Simulation summary

With r2SCAN, we obtain for CdWN2 (No. 194) a volume of 11.4 Å³/atom.
With HSE06, we obtain for Y3ScO6 (No. 148) a volume of 14.0 Å³/atom.
Calculations on Pt2RhAl (No. 123) with r2SCAN-L yield a volume of 14.6 Å³/atom.
Calculations on Ga2PAs (No. 156) (-1% biaxial strain parallel to (0001)) with PBEsol yield a volume of 21.0 Å³/atom.
Calculations on titanium disulphide (TiS2) (No. 141) with vdW-DF-cx yield a volume of 18.8 Å³/atom. As measured, TiS2 (C2/m) has a volume of 39.12 Å³/atom (diffraction).
With rVV10, we obtain for Pb3S2Se (No. 71) a volume of 28.4 Å³/atom.
With PET-OMAD-S (machine-learned potential), we obtain for Cu2InGaO4 (C2/m) a volume of 12.3 Å³/atom.
With r2SCAN+D4, we obtain for As4Te3 (No. 166) (at a pressure of 1.5 GPa) a volume of 25.0 Å³/atom.
With LDA, we obtain for YInF6 (No. 225) a volume of 18.2 Å³/atom.
Calculations on Ni3RhSi8 (No. 221) with PBEsol yield a volume of 13.4 Å³/atom.
With PET-OMat-S (machine-learned potential), we obtain for MgLi2SbS4 (No. 121) a volume of 23.3 Å³/atom.
With SCAN+rVV10, we obtain for Cr2FeAl (Pmmm) (remark: doubtful) a volume of 12.5 Å³/atom.
With optB88-vdW, we obtain for wurtzite indium monophosphide (-4.5% biaxial strain parallel to (10-10)) a volume of 25.5 Å³/atom. As measured, unstrained InP (F-43m) has a volume of 25.41 Å³/atom (diffraction).
Calculations on ZrOHI (No. 166) (at a pressure of 4 GPa) with PET-OMAD-S+D3(BJ) (machine-learned potential) yield a volume of 14.1 Å³/atom.
Calculations on Ca2VO3 (Immm) (-0.8% uniaxial strain along [010]) with r2SCAN+D3(BJ) yield a volume of 12.0 Å³/atom.
Calculations on TiHf3 (No. 123) with vdW-DF3-opt1 yield a volume of 20.1 Å³/atom.
With PET-OMat-S (machine-learned potential), we obtain for TiCo3Al2 (P4/mmm) a volume of 12.2 Å³/atom.
Calculations on Mn2CoGa (F-43m) with SevenNet-l3i5 (machine-learned potential) yield a volume of 12.5 Å³/atom.
Calculations on ZrTi2CdIn2 (I4/mmm) with PBEsol yield a volume of 19.2 Å³/atom.
Calculations on C6H4ClNO2 (No. 1) (at a pressure of 1 GPa) with rVV10 yield a volume of 10.3 Å³/atom. Measurements on C6H4ClNO2 (P1) at ambient pressure find a volume of 11.08 Å³/atom (90 K, diffraction).
Calculations on Hg3Te2Cl2 (No. 199) with r2SCAN+D3(BJ) yield a volume of 29.1 Å³/atom. As measured, it has a volume of 29.01 Å³/atom (diffraction).
With PBEsol, we obtain for Li2TaNb5O16 (No. 1) a volume of 11.4 Å³/atom.
With LDA, we obtain for Pb2Ge2STe3 (No. 160) (+3.6% biaxial strain parallel to (0001)) a volume of 28.1 Å³/atom.
With PBEsol+D3, we obtain for BeS (P4/nmm) a volume of 15.1 Å³/atom.